Calculated properties

r2SCANh run on trigonal Cd2SrAs2 [P-3m1] finished: calculated bandgap energy = 1.2 eV
LDA run on IrMnS4 [P21/c] (remark: doubtful) finished: near-Fermi-level density of states (DOS, window half-width ≈ 0.4 eV) = 0.167 states/eV per atom
PET-OMat-S (machine-learned potential) run on YScSi2O7 [C2], -0.75% biaxial strain in the (001) plane finished: E(ε) − E(0) = 0.947 meV/atom, direction-averaged in-plane stress σip (positive for tension) = -1.593 GPa
MACE-MPA-0 (machine-learned potential) run on δ-TiH2 (remark: doubtful: the cell is unstable against strain in DFT) finished: K0 = 162 GPa; vs experiment: TiH2 (phase not stated): bulk modulus 142 GPa
GGA-PBEsol run on trigonal MgCd2Se3 [P3m1] finished: elastic tensor component C33 = 78.77 GPa, elastic tensor component C44 = 13.21 GPa, VRH Poisson's ratio = 0.364, aggregate compressional wave velocity VP = 3.808 km s⁻¹, transverse elastic wave velocity in the polycrystal = 1.762 km s⁻¹, Debye temperature (elastic) = 195.7 K
GGA-PBE run on trigonal Te2SeO9 [P-3m1], at 4 GPa finished: volume change = -3.047 %
LDA run on Cu2GeSiO6 [R3] finished: near-Fermi-level density of states (DOS, window half-width ≈ 0.2 eV) = 0.595 states/eV per atom, spin polarisation near the Fermi level = -100 %, largest atomic spin magnetic moment = 0.622 μB
GGA-PBEsol run on monoclinic GeZrO4 [Pc], in the unit cell of HfZrO4 finished: calculated direct band gap = 2.664 eV
GGA-PBEsol run on orthorhombic Au3Ag5Sb4 [Pmm2] finished: E_form = 0.1 eV atom⁻¹
Stillinger-Weber (force field) run on rhombohedral ordered ZnSe0.5Te0.5 [R3m], [0001] axis strained uniaxially by +2% (remark: without LO-TO splitting) finished: highest phonon wavenumber at q = 0 (without LO–TO splitting) = 312 1/cm
r2SCAN+rVV10 run on orthorhombic ordered Zr0.25Ti0.75O2 [C222] finished: electron effective mass m* = 0.70 m₀
GGA-PBEsol run on rhombohedral ordered Ge0.625Si0.375 [R3m], [0001] axis strained uniaxially by +0.75% finished: mean atomic volume = 22 A^3/atom
PW91 run on CdTe finished: shear modulus (VRH average) = 13.18 GPa, E_Hill = 35.76 GPa, elastic tensor component C44 = 18.54 GPa, transverse elastic wave velocity in the polycrystal = 1.549 km s⁻¹, Debye temperature (elastic) = 156.8 K; vs experiment: shear modulus 14 GPa (polycrystal, 298 K), Young's modulus 38.4 GPa, C44 19.94 GPa (zincblende, 298 K), transverse speed of sound 1.7 km/s (zincblende, 300 K), Debye temperature 158 K (sphalerite, best fit to thermal property data)
GGA-PBE run on trigonal ordered ZnS0.5Te0.375Se0.125 [P3m1] finished: hole effective mass mh* harmonically averaged over directions = 0.254 m₀
PBE+D3(BJ) run on ordered MoSe0.5Te1.5, two-dimensional (2D) nanosheet finished: near-Fermi-level density of states (DOS, window half-width ≈ 0.2 eV) = 0.328 states/eV per atom
GGA-PBEsol run on V3Fe3Co2 [P-4m2] finished: E_form = -0.1 eV atom⁻¹
GGA-PBEsol run on cubic BP, (110) in-plane biaxial strain of +2.4%, no out-of-plane cell relaxation finished: calculated direct band gap = 2.956 eV; vs experiment: BP (F-43m): smallest direct gap 4.25 eV (film, photo- and electroreflectance)
optB88-vdW run on monoclinic AsSb3Se3Te3 [Cm] finished: E_form = -0.1 eV atom⁻¹
GGA-PBE run on rock-salt AlAs finished: near-Fermi-level density of states (DOS, window half-width ≈ 0.2 eV) = 0.418 states/eV per atom, mean Fermi velocity ⟨vF⟩ = 7.398 10⁵ m/s, shear modulus (VRH average) = 33.66 GPa, E_Hill = 88.91 GPa, relative energy vs. the P63/mmc polymorph = 31.74 meV/atom; vs experiment: AlAs (F-43m): shear modulus 44 GPa, Young's modulus 116 GPa
GGA-PBE run on hexagonal InMg5 [P-62m], (0001) biaxial strain, ε = +1.6% finished: unit-cell parameter a = 5.645 angstrom, c lattice constant = 5.086 angstrom, density ρ = 2.796 g/cm3, average distance from each atom to its closest neighbor = 3.163 angstrom, shortest center-to-vertex distance in the In coordination polyhedron = 3.163 angstrom, maximum first-shell In–neighbour separation r_max = 3.259 angstrom
GGA-PBEsol run on La4MnFe3Si4 [P-4m2], +3% biaxial strain in the (110) plane finished: net spin moment = 0.1 μB per atom
optB88-vdW run on rhombohedral ordered Bi2S1.5Te1.5 [R3m], (001) biaxial strain, ε = +1.5% finished: calculated direct band gap = 0.252 eV; vs experiment: unstrained Bi2S1.5Te1.5 (alloy, R-3m): band gap 0.2 eV (ARPES at 10-80 K)
GGA-PBEsol run on monoclinic MoWReO9 [P2/m] finished: E_form = -1.9 eV atom⁻¹
GGA-PBE run on tetragonal SnHg2Se2Te [I4/mmm] finished: E_form = -0.3 eV atom⁻¹
PET-OMat-S (machine-learned potential) run on tetragonal ReWO6 [P4/mmm], at 4 GPa finished: mean atomic volume = 14 A^3/atom
PBE+U run on monoclinic V4BaO8 [C2/m] finished: largest atomic spin magnetic moment = 1.860 μB
GGA-PBEsol run on hexagonal SnMn3 [P63/mmc], ferromagnetic finished: E_form = 0.1 eV atom⁻¹
r²SCAN run on monoclinic CrCuO2 [C2/m], [001] axis strained uniaxially by +2.4% finished: electron effective mass m* = 0.81 m₀
rigid-ion Morse (force field) run on SnSiGe2O8 [P-1], +0.5% biaxial strain in the (001) plane finished: mean atomic volume = 10 A^3/atom
r²SCAN run on full-Heusler Ga2IrLi, (001) biaxial strain, ε = +3% finished: near-Fermi-level density of states (DOS, window half-width ≈ 0.2 eV) = 0.362 states/eV per atom, mean Fermi velocity ⟨vF⟩ = 8.454 10⁵ m/s, direction-averaged in-plane stress σip (positive for tension) = 2.717 GPa
GGA-PBE run on monoclinic Al5In2PAs6 [Cm], under +5.4% shear between [100] and [010] finished: calculated direct band gap = 0.917 eV
PBE+D3 run on tetragonal SrSbP [P4/nmm], (001) biaxial strain, ε = +1.6% (remark: doubtful: the k-mesh, or the interpolation on it, may be too coarse) finished: near-Fermi-level density of states (DOS, window half-width ≈ 0.2 eV) = 0.108 states/eV per atom